Simulation summary

When SrMg2N2 (P-3m1) (+1.5% uniaxial strain along [1-100]) is calculated with hybrid DFT (HSE06), the computed band gap is 2.82 eV.
We ran DFT (r2SCAN) on the Lu-Au-Ag-Ga compound LuAu₂AgGa₂ (No. 164) and found that its resistivity times mean free path, ρλ (along c) is 10.49 10⁻¹⁶ Ω m².
We ran DD-r²SCANH on the tin iodide SnI₂ (No. 156) (cell parameters taken from PbI₂) and found that its computed smallest direct gap is 2.845 eV. In the lab, SnI2 (layered 2H-PbI2 type (1T) monolayer, P-3m1) shows a band gap of 2.94 eV (monolayer, film, scanning tunnelling spectroscopy).
We ran DFT-PBEsol on the Ba-Ca-Ni compound BaCaNi (No. 11) (+1% [100] uniaxial strain) (remark: without LO-TO splitting) and found that its highest zone-center phonon is 180 cm-1.
We ran DFT-PBEsol on K₃TeF (No. 221) and found that its computed band gap is 2.47 eV.
We ran DFT (r2SCAN) on Cd₃Mg₂STe₄ (No. 160) and found that its density is 4.750 g/cm³, its mean distance to the nearest neighbour is 2.711 Å, its lattice constant a is 4.517 Å and its mean distance from the Mg site to its 4 nearest neighbours is 2.737 Å.
We ran DFT-PBEsol on the lanthanum zirconium scandium germanide La₂ZrScGe₂ (No. 71) and found that its density of states within about 0.2 eV of the Fermi level is 1.361 states/eV per atom, its shear modulus (Hill average) is 20.06 GPa, its Young's modulus (Hill average) is 54.68 GPa, its Poisson's ratio (Hill average) is 0.363, its longitudinal speed of sound in a polycrystal is 3.849 km/s and its transverse speed of sound in a polycrystal is 1.785 km/s.
When Li₂HgGeS₂Te₂ (No. 5) is calculated with optPBE-vdW, the volume is 26.5 Å³/atom.
When the Zr-Ti-Cu compound Zr₃Ti₂Cu (No. 123) is calculated with DFT (LDA), the computed band gap is 0.00 eV.
We ran rVV10 on ordered Zr₀.₅Ti₀.₅Te₂ (No. 10) ((100)-plane biaxial strain: +2.4%, cell clamped out of plane) and found that its density of states within about 0.2 eV of the Fermi level is 0.413 states/eV per atom, its energy relative to the unstrained cell is 9.549 meV/atom and its mean in-plane stress, positive in tension is 2.090 GPa.
When K₂FeGeTe₄ (No. 121) (+1% [001] uniaxial strain) is calculated with r²SCAN+rVV10, the computed band gap is 0.16 eV.
We ran DFT (r2SCAN) on the Y-Cu-Zn compound YCu₄Zn₂ (No. 139) and found that its volume is 14.4 Å³/atom.
When Cu₂CdSiSe₄ (No. 121) is calculated with DFT (r2SCAN), the computed smallest direct gap is 0.746 eV.
When VTiSn2C4 (P3m1) is calculated with PET-OMat-S (machine-learned potential), the shear modulus (Hill average) is 43.69 GPa, the Young's modulus (Hill average) is 118.6 GPa, the elastic constant C11 is 237.8 GPa, the elastic constant C12 is 108.8 GPa, the elastic constant C13 is 78.68 GPa and the elastic constant C33 is 237.8 GPa.
We ran BEEF-vdW on Ti₂SSeTe₂ (No. 156) and found that its formation energy is -0.97 eV/atom.
We ran DFT (r2SCAN) on Cd₂Sn₂AsSb₃ (No. 5) (+3% uniaxial deformation along [100], cell otherwise fixed) and found that its mean distance to the nearest neighbour is 2.749 Å, its shortest distance from Sn to its first shell of neighbours is 2.690 Å and its longest distance from Sn to its first shell of neighbours is 2.858 Å.